Computed values

## 2H delafossite copper gallium oxide, (0001) plane strained biaxially by +1.6%
AM05 results
strain energy E_s: 4.694 meV per atom
mean in-plane stress (negative in compression): 4.046 GPa

## ordered Hf0.75Ti0.25O2 [P-4m2]
DFT (PBEsol) results
lattice parameter along the a axis: 3.526 Å
c lattice constant: 10.26 Å
density: 9.262 g/cc
avg. NN distance r_NN: 2.031 Å

## Sn3GeSi2 [P3m1], (10-10) plane strained biaxially by -0.5%
SevenNet-l3i5 (machine-learned potential) results
atomic volume: 28.1 Å^3/atom

## ordered Ba0.5Sr0.5ZrO3 [Amm2]
DFT (PBEsol) results
atomic volume: 14.4 Å^3/atom

## CuAu3 [Pm-3m]
RPBE results
bulk modulus B: 119 GPa

## PbSrTi2O6 [Pmm2]
DFT (PBE) results
remark: doubtful
CBM effective mass: 0.95 m0

## sodium antimonate [R-3], fixed NaBiO3 cell
DFT (PBE) results
theoretical minimum direct energy gap: 1.548 eV
measured: unstrained NaSbO3 (ilmenite, R-3): band gap 3.6 eV

## ordered Sn0.5Si0.5O2 [C2]
LAK results
directional harmonic mean hole mass ⟨1/m_h*⟩⁻¹: 2.099 m0

## alpha-cristobalite-like carbon dioxide
rSCAN results
theoretical bandgap: 7.40 eV

## K3TaNb2O9 [Cm], (100) plane strained biaxially by +2%
DFT (r2SCAN) results
directional harmonic mean hole mass ⟨1/m_h*⟩⁻¹: 1.738 m0

## C15 HfW2, uniaxially strained by +3% along [111], zero transverse strain
DFT (PBE) results
avg. NN distance r_NN: 2.858 Å
distance from hafnium to the closest atom in its first coordination shell: 3.162 Å
maximum first-shell Hf–neighbour separation r_max: 3.394 Å

## SbBiSeTe2, sheet
HSEsol results
remark: doubtful
electron affinity χ: 4.55 eV

## BaLi9Co2 [P6/mmm]
MACE-MPA-0 (machine-learned potential) results
atomic volume: 19.4 Å^3/atom

## YSc2InN4 [R3m], (0001) plane strained biaxially by -0.75%
PET-MAD-S 1.6 (machine-learned potential) results
atomic volume: 12.3 Å^3/atom

## ordered PtSn0.5Si0.5 [Pmc21]
PET-MAD-S 1.6 (machine-learned potential) results
remark: without LO-TO splitting
top zone-centre optical mode: 398 cm^-1

## TiNiSi-type LaPtSn [Pnma]
DFT (PBE) results
mean density of states in a window of roughly ±0.4 eV centred on E_F: 0.617 states/eV per atom

## In4Ga3As3Sb4 [Cm]
PET-OMat-S (machine-learned potential) results
E_f: -0.17 eV atom⁻¹

## palladium sulfide [P63mc]
DFT (r2SCAN) results
mean density of states in a window of roughly ±0.2 eV centred on E_F: 0.849 states/eV per atom
average electron speed at the Fermi level: 4.372 10⁵ m/s
Voigt–Reuss–Hill shear modulus: 6.88 GPa
E_Hill: 20.12 GPa
energy per atom referenced to the P42/m structure: 333.0 meV per atom
ν_H: 0.462

## SrPbZrTiO6 [I-4]
MACE-MPA-0 (machine-learned potential) results
E_f: -2.92 eV atom⁻¹

## CdHgAsCl [P3m1]
DFT (PBE) results
lattice parameter along the a axis: 4.542 Å
c lattice constant: 7.096 Å
density: 5.545 g/cc
avg. NN distance r_NN: 2.637 Å
distance from mercury to the closest atom in its first coordination shell: 2.535 Å
maximum first-shell Hg–neighbour separation r_max: 2.535 Å

## ordered Cs0.5Rb0.5CrF5 [P21]
PBE+U results
maximum spin magnetic moment on a single atom: 2.020 μB

## fergusonite yttrium niobate [C2/c], uniaxially strained by +2.25% along [001]
DFT (PBEsol) results
theoretical minimum direct energy gap: 3.756 eV
measured: unstrained YNbO4 (C2/c): optical gap 4.4 eV (luminescence excitation spectrum)

## ordered W0.5Mo0.5O3 [P21/m], biaxially strained by -1.5% in the (001) plane, cell otherwise fixed
DFT (PBEsol) results
strain energy E_s: 7.536 meV per atom
mean in-plane stress (negative in compression): -5.554 GPa

## silica [C2]
PBE0 results
theoretical minimum direct energy gap: 8.218 eV
measured: SiO2 (P42/mnm): optical gap 8.75 eV (single crystal, 290 K, optical absorption threshold)

## Fe2PtPdNi2 [P2/m], +1.5% shear strain between [001] and [010]
DFT (PBE) results
theoretical bandgap: 0.00 eV

## ordered W0.25Mo0.75S1.75Se0.25 [P3m1]
DFT (r2SCAN) results
theoretical bandgap: 0.74 eV

## Ga2AlPAs2 [I-4m2]
PBEsol+D3(BJ) results
atomic volume: 21.6 Å^3/atom

## tantala [I4/mmm]
DFT-LDA results
atomic volume: 18.3 Å^3/atom
measured: Ta2O5 (Pmmm): volume 12.73 Å³/atom (diffraction)

## BaPbTi2O6 [I4mm], biaxially strained by +2% in the (110) plane, cell otherwise fixed
SevenNet-0 (machine-learned potential) results
strain energy E_s: 5.240 meV per atom
mean in-plane stress (negative in compression): 2.765 GPa

## VNbSe4 [P-6m2]
DFT-LDA results
net magnetic moment μ: 0.11 Bohr magnetons per atom

## Sc2GeSiO7 [Cm]
SevenNet-0 (machine-learned potential) results
remark: without LO-TO splitting
top zone-centre optical mode: 1040 cm^-1

## In2Al2SbPAs2 [P1], P1 order with 67% unlike pairs
DFT-LDA results
remark: doubtful: it includes the strain energy of another functional's geometry
energy relative to the ordered Pm structure: -2.161 meV per atom